Calculated properties

1. TaTiN2 (tantalum titanium nitride) [Imm2]: r²SCAN mean atomic volume 10 A^3/atom
2. CaVBO4 [Ccc2]: PBE+U lattice parameter a 8.521 Å, unit-cell parameter b 15.70 Å, c lattice constant 5.999 Å
3. LaBiAl2O6 [P-3m1]: PBEsol effective mass of electrons 0.46 mₑ
4. PtCo3SiGe3 [Pm]: PBE E_f -0.3 eV/atom
5. corundum-type In2O3 [R-3c], -1% biaxial strain in the (11-20) plane: PET-OMat-S+D3(BJ) (machine-learned potential) mean atomic volume 13 A^3/atom; vs expt.: unstrained In2O3 (R-3c): volume = 12.61 Å³/atom (diffraction)
6. Rb2AuInBr6 (rubidium gold indium bromide) [Fm-3m]: SCAN (remark: doubtful: it includes the strain energy of another functional's geometry) E_f -1.3 eV/atom
7. PtAuCu2Zn4 [Pmmm]: PBEsol density ρ 11.94 g cm⁻³, avg. NN distance rNN 2.612 Å, unit-cell parameter b 5.518 Å, c lattice constant 5.549 Å, mean bond length between the Pt site and its 12 nearest neighbours 2.700 Å
8. SbBN2 [P-3m1]: GLLB-SC calculated band gap 2.6 eV
9. CuAu-ordered Ga2AsSb [P-4m2]: LDA lowest optical phonon frequency at Γ (imaginary shown as negative) 59.88 cm⁻¹
10. 2H-ZnS, -0.75% biaxial strain in the (10-10) plane: Stillinger-Weber (force field) mean atomic volume 20 A^3/atom; vs expt.: unstrained ZnS (P63mc): volume = 19.81 Å³/atom (diffraction)
11. KScNb2O6 (potassium scandium niobium oxide) [Amm2]: PBEsol E_f -2.7 eV/atom
12. CdZnSeTe [Pm], +2% biaxial strain in the (001) plane: Stillinger-Weber (force field) mean atomic volume 29 A^3/atom
13. half-Heusler LaPtBi: r²SCAN compression modulus 84 GPa
14. W-Pb compound WPb2 [P6222]: PBEsol lattice parameter a 5.449 Å, c lattice constant 7.535 Å, density ρ 15.38 g cm⁻³, avg. NN distance rNN 2.952 Å
15. LaRe3Si2 (lanthanum rhenium silicide) [P6/mmm], +3% biaxial strain in the (0001) plane: PBEsol (remark: doubtful) strain energy 30.19 meV/atom
16. diopside (CaMgSi2O6) [C2/c], +1.5% uniaxial strain along [010], other dimensions held: PBE0@PBE calculated band gap 7.4 eV
17. ZrPtS4 (zirconium platinum sulfide) [P2/m], -3% biaxial strain in the (100) plane: SevenNet-l3i5+D3(BJ) (machine-learned potential) strain energy 15.32 meV/atom, average in-plane normal stress (+ tensile, − compressive) -4.450 GPa
18. AlSe (aluminum selenide), two-dimensional crystal, -0.75% uniaxial strain along a shortest lattice vector: PBEsol effective mass of electrons 0.34 mₑ
19. BaRu2P2 [I4/mmm]: PBEsol density ρ 6.929 g cm⁻³, avg. NN distance rNN 2.522 Å, lattice parameter a 4.015 Å, c lattice constant 11.93 Å, mean bond length between the Ru site and its 4 nearest neighbours 2.306 Å
20. PbBr2 (lead bromide), two-dimensional crystal: PW91 effective mass of electrons 0.36 mₑ
21. CdCl2-type NiCl2 [R-3m]: rev-vdW-DF2 lowest optical phonon frequency at Γ (imaginary shown as negative) 167.9 cm⁻¹
22. SiGe [Cm], +3% uniaxial strain along [100], other dimensions held: revTPSS calculated minimum vertical band gap 0.240 eV
23. WS2 (tungsten sulfide) [P63/mmc], +2% uniaxial strain along [11-20]: PBE+D3(BJ) mean atomic volume 18 A^3/atom; vs expt.: unstrained WS2 (P63/mmc): volume = 17.68 Å³/atom (diffraction)
24. Mn-Ru compound MnRu3 [P4/mmm]: PBEsol (remark: doubtful) resistivity–mean free path product in the basal plane 3.837 10⁻¹⁶ Ω m², ρ0 × λ (∥ c) 4.526 10⁻¹⁶ Ω m²
25. rhombohedral BiFeO3: vdW-DF-C09 calculated minimum vertical band gap 0.717 eV
26. Pb3HfZr2O9 (lead hafnium zirconium oxide) [P3m1], +3% biaxial strain in the (0001) plane: SevenNet-l3i5 (machine-learned potential) mean atomic volume 16 A^3/atom
27. GeZrO4 [P21/m], -2% uniaxial strain along [010]: PBEsol calculated minimum vertical band gap 3.715 eV
28. MnFeAs (manganese iron arsenide) [P-62m], -2% biaxial strain in the (0001) plane: PBEsol lattice parameter a 6.081 Å, c lattice constant 3.469 Å, density ρ 8.328 g cm⁻³, avg. NN distance rNN 2.373 Å, shortest As nearest-neighbour distance 2.314 Å, first-shell As bond distance (max.) 2.528 Å; vs expt.: unstrained MnFeAs (P-62m): a = 6.263, c = 3.544 Å (diffraction)
29. brookite TiO2, -1% uniaxial strain along [010]: SevenNet-l3i5 (machine-learned potential) mean atomic volume 11 A^3/atom; vs expt.: unstrained TiO2 (Pbca): volume = 10.72 Å³/atom (diffraction)
30. B2 CoAl, on the lattice of CoGa: r²SCAN electronic DOS in a window of about ±0.2 eV centered on the Fermi energy 0.384 states/eV per atom, average band velocity magnitude at EF 3.455 10⁵ m/s, electron spin polarization in an energy window around EF 59.35 %, max. atomic spin moment ms 0.171 μ_B
31. WZ InP: SCAN shear modulus (VRH average) 35.08 GPa, Young's modulus E in the Hill approximation 90.06 GPa, stiffness matrix element C11 119.7 GPa, stiffness matrix element C12 49.43 GPa, stiffness matrix element C13 36.41 GPa; vs expt.: InP (F-43m): shear modulus = 33 GPa, Young's modulus = 95 GPa (polycrystal)
32. ScBi2AlO6 (scandium bismuth aluminum oxide) [R3], +2% biaxial strain in the (0001) plane: PBE mean atomic volume 13 A^3/atom